Simulation summary

At the PBEsol level, alpha-Sn in #227 (under biaxial strain of +1% in the (001) plane, other dimensions fixed) shows a theoretical band gap of 0.0 eV. In experiments on unstrained Sn (α, Fd-3m), the band gap is 0.0 eV (0 K).

At the PBEsol level, wurtzite MgSe in #186 shows a theoretical direct band gap of 2.516 eV. When MgSe (zinc blende, F-43m) is measured, the band gap is 4.05 eV (300 K).

According to PBEsol, Al₄AsN₃ in #215 has a V/N of 13 A^3/atom.

At the LAK level, rhombohedral NbKO₃ in #160 (under biaxial strain of -2.25% in the (0001) plane, other dimensions fixed) shows an average electron effective mass of 0.86 m0.

At the PBEsol level, CsCl-type ZnAu (at p = 20 GPa) shows a theoretical band gap of 0.0 eV. Experiment gives ZnAu (CsCl type, Pm-3m) at ambient pressure a band gap of 0 eV (a metal, no gap).

At the PBEsol level, rock salt MgS shows a direction-averaged hole mass mh (harmonic mean) of 0.484 m0, a G_Hill of 54.96 GPa, an isotropic Young's modulus in the Voigt–Reuss–Hill (VRH) scheme of 133.6 GPa, an elastic stiffness constant C11 of 153.1 GPa and an elastic stiffness constant C12 of 40.97 GPa.

At the PBE level, rock-salt CaO in Fm-3m (-0.8% uniaxial strain along [111]) shows a V/N of 14 A^3/atom. When unstrained CaO (Fm-3m) is measured, the volume is 13.92 Å³/atom (298 K, diffraction).

According to PBEsol, Zr2CN in R3m has a density of 5.601 g/cm^3, a mean distance to the closest neighbouring atom of 2.148 Å, a lattice parameter a of 3.529 Å and a mean distance d_avg of the 4 nearest atoms from the Zr site of 2.157 Å.

According to PBEsol, B₄AsN₃ in #215 has an average lattice thermal conductivity at 300 K of 54.00 W/(m K) and an isotopically pure lattice thermal conductivity κ_pure at 300 K, averaged over x, y and z of 56.50 W/(m K).

According to CHGNet 0.3.0 (machine-learned potential), hexagonal close-packed Mg has a V/N of 23 A^3/atom. Measurements on it find a volume of 23.24 Å³/atom (diffraction).

According to PBEsol, B₂AsSb in #115 (under biaxial strain of +3.6% in the (001) plane, other dimensions fixed) has a theoretical direct band gap of 0.624 eV.

According to PET-OMat-S (machine-learned potential), WVTaC₂ in #160 has an elastic stiffness constant C44 of 132.4 GPa, an isotropic Poisson ratio (VRH) of 0.282, a polycrystalline longitudinal sound velocity of 5.990 km/s, a transverse elastic wave velocity in the polycrystal of 3.302 km/s and a ΘD (elastic) of 484.0 K.

According to Stillinger-Weber (force field), zinc blende HgTe has a V/N of 34 A^3/atom. Experimentally, HgTe (F-43m) has a volume of 33.70 Å³/atom (diffraction).

According to PBEsol, TiTaMo2 in Fm-3m has an electron-phonon interaction constant lambda of 0.694 and an electronic mean free path ℓ at 300 K of 4.847 nm.

At the GW (G0W0@PBE) level, Li3Sb in Fm-3m shows a theoretical direct band gap of 3.260 eV. When Li3Sb (Fm-3m) is measured, the smallest direct gap is 3.1 eV (film, optical).

According to PET-OMat-S (machine-learned potential), AlRh in #194 has a V/N of 14 A^3/atom.

According to PBEsol, Sn₂SrSi₂ in #164 has a density of 4.881 g/cm^3, a mean distance to the closest neighbouring atom of 2.787 Å, a lattice parameter a of 4.695 Å, a c-axis length of 6.793 Å and a mean distance d_avg of the 4 nearest atoms from the Sn site of 2.747 Å.

At the r2SCAN level, hexagonal TiB₂ (+1.2% axial strain in the [11̄00] direction) shows an electronic DOS in a window of about ±0.2 eV centered on the Fermi energy of 0.123 states/eV per atom, a Drude plasma energy ħω_p averaged over directions of 3.620 eV, a ρ0λ averaged over transport directions of 23.52 10⁻¹⁶ Ω m², an E_strain of 2.449 meV atom⁻¹ and a uniaxial normal stress (compression negative) of 7.634 GPa.

According to r2SCAN, Cu3Au-type Pt₃Ti has a softest optical mode frequency at q = 0 (negative if unstable) of 100.2 cm-1.

According to WC, wurtzite AlN in P63mc (+1.2% biaxial strain in the (0001) plane) has a V/N of 11 A^3/atom. In experiments on unstrained AlN (P63mc), the volume is 10.43 Å³/atom (diffraction).

At the PBEsol level, fluorite-type BaF₂ (remark: without LO-TO splitting) shows a highest-frequency Γ mode without LO–TO splitting of 243 cm-1. When it is measured, the highest zone-centre phonon is 240.9 cm⁻¹ (fluorite, single crystal, 300 K, Raman spectroscopy).

At the r2SCAN level, WGeC2 in R3m shows an E_f of 0.6 eV/atom.

According to LDA, AgBaTeF in #129 has a direction-averaged hole mass mh (harmonic mean) of 0.425 m0.

According to PBE, Al₂PSb in #115 (at p = 2 GPa) (remark: doubtful) has an average electron effective mass of 0.21 m0.